Calculated properties

Formula & Symmetry & System & Functional & Remark & Result & lab value \\
\hline
NiZn$_5$O$_6$ & P3m1, No. 156 & - & DFT-PBEsol & - & atomic volume 11.7 Å³/atom & - \\
Cd$_4$SnGeSi$_2$N$_8$ & P1, No. 1 & - & PET-OMAD-S (machine-learned potential) & - & ΔH$_f$ -0.32 eV atom⁻¹ & - \\
LiCo$_2$F$_6$ & P4$_2$nm, No. 102 & - & PBE+U & - & ΔH$_f$ -2.50 eV atom⁻¹ & - \\
CoNi$_3$Si$_4$ & R3, No. 146 & +2% isotropic strain within the (0001) plane & DFT (LDA) & - & average DOS within approximately ±0.2 eV of the Fermi level 0.339 states/eV per atom & - \\
In4TeSeS2 & Pm, #6 & - & PBE+D3(BJ) & doubtful: it includes the strain energy of another functional's geometry & ΔH$_f$ -0.48 eV atom⁻¹ & - \\
Hf$_3$TiSSe$_7$ & - & 2D slab & DFT-PBEsol & - & ionization energy 5.40 eV & - \\
Cs$_2$SnBrClI$_4$ & I4mm, No. 107 & +1.5% isotropic strain within the (001) plane & DFT-PBEsol & doubtful & hole effective mass m$_h$* harmonically averaged over directions 0.756 m_e & - \\
CaHfAsBr & Pmm2, No. 25 & - & DFT-PBE & - & theoretical bandgap 0.00 eV & - \\
RbKRe$_4$As$_4$ & C2/m, No. 12 & +1.5% isotropic strain within the (010) plane & SevenNet-0 (machine-learned potential) & doubtful: it relaxed to a cell whose proportions differ from the given one's by over 8% & atomic volume 24.1 Å³/atom & - \\
LiFePO$_4$ (lithium iron(II) phosphate) & Fdd2, No. 43 & - & DFT-r2SCAN & - & total magnetic moment per atom 0.57 μ_B/atom & LiFePO4 (orthorhombic olivine, Pnma): saturation moment per atom 0.6286 μB (single crystal, in a saturating field, 5 K, pulsed-field magnetization) \\
BaCu$_2$SnSe$_4$ (barium copper tin selenide) & Ama2, No. 40 & (001) in-plane biaxial strain of -3%, no out-of-plane cell relaxation & HSEsol & - & theoretical lowest direct band-gap energy E$_{dir}$ 1.424 eV & unstrained BaCu2SnSe4 (orthorhombic, Ama2): band gap 1.72 eV \\
HfCoNiSi$_2$ & I$\bar{4}$m2, No. 119 & uniaxially strained by -3% along [001] & MACE-MPA-0 (machine-learned potential) & - & atomic volume 13.5 Å³/atom & - \\